With GGA-PBEsol, we obtain for FeZnPb2O6 (R3) a ΔE_f of -1.05 eV atom⁻¹.
With MS-B86bl, we obtain for tetragonal Tl2VCl5Br (I4mm) (remark: doubtful: it includes the strain energy of another functional's geometry) a ΔE_f of -0.98 eV atom⁻¹.
With GGA-PBEsol, we obtain for rhombohedral Ga5P2As2Sb (R3m) a ΔE_f of -0.27 eV atom⁻¹.
Calculations on orthorhombic BeSiN2 (Pca21) with r2SCAN meta-GGA yield a ΔE_f of -1.33 eV atom⁻¹.
With PET-MAD-S 1.6 (machine-learned potential), we obtain for monoclinic Y4Pb5Ge (C2/m) a ΔE_f of -0.56 eV atom⁻¹.
With r2SCAN meta-GGA, we obtain for tetragonal Mn4Pt4Ni (I4/mmm) (remark: not the ground state; doubtful: it includes the strain energy of another functional's geometry) a ΔE_f of -0.40 eV atom⁻¹.
Calculations on monoclinic Cu2GeTe3 (Cc) with GGA-PBEsol yield a ΔE_f of -0.03 eV atom⁻¹. Experiment gives Cu2GeTe3 (phase not stated) a formation enthalpy of -92 kJ/mol (298 K, EMF).
With r2SCAN meta-GGA, we obtain for tetragonal BeAg2VSe4 (I-4) a ΔE_f of -0.53 eV atom⁻¹.
Calculations on monoclinic Hf2Ti2C3 (C2/m) with GGA-PBEsol yield a ΔE_f of -0.89 eV atom⁻¹.
Calculations on hexagonal AuNi2Sn3 (P63/mmc) with SevenNet-0 (machine-learned potential) yield a ΔE_f of -0.27 eV atom⁻¹.
Calculations on tetragonal TaMnRh2 (P4/mmm) with SevenNet-l3i5 (machine-learned potential) (remark: doubtful: it relaxed to a cell whose proportions differ from the given one's by over 8%) yield a ΔE_f of -0.37 eV atom⁻¹.
Calculations on orthorhombic Ti2NbNi3 (Amm2) with PET-OMat-S (machine-learned potential) yield a ΔE_f of -0.07 eV atom⁻¹.
Calculations on rhombohedral IrBO3 (R-3c) with DFT-LDA (remark: doubtful: it includes the strain energy of another functional's geometry) yield a ΔE_f of -1.74 eV atom⁻¹.
Calculations on Au2InSeS2 (Cc) with r2SCAN meta-GGA yield a ΔE_f of -0.28 eV atom⁻¹.
With GGA-PBEsol, we obtain for rhombohedral Ag3AsSe3 (R3c) a ΔE_f of -0.04 eV atom⁻¹. In experiments on it, the formation enthalpy is -101.8 kJ/mol, or -0.1507 eV/atom (powder, 298 K, EMF with solid electrolyte).
Calculations on tetragonal TaW7 (I4/mmm) with HSE06 hybrid DFT yield a ΔE_f of -0.06 eV atom⁻¹.